Q: What does r2SCAN give for Au9In4 [P-43m] (+3% biaxial strain in the (001) plane)?
A: The volume is 19.3 Å³ per atom.
As measured, unstrained Au9In4 (P-43m) has a volume of 18.34 Å³/atom (diffraction).

Q: What does HSE06 give for monoclinic ZnCdMg$_2$Te$_4$ [Pm, #6]?
A: The mean distance from the Cd site to its 4 nearest neighbours is 2.830 Å.

Q: What does optB88-vdW give for cubic W$_2$Ta [Fd$\bar{3}$m, #227]?
A: The formation energy is 0.07 eV per atom.

Q: What does MACE-MPA-0 (machine-learned potential) give for tetragonal NbTi$_2$Ge$_2$ [P4/mbm, #127]?
A: The volume is 16.1 Å³ per atom.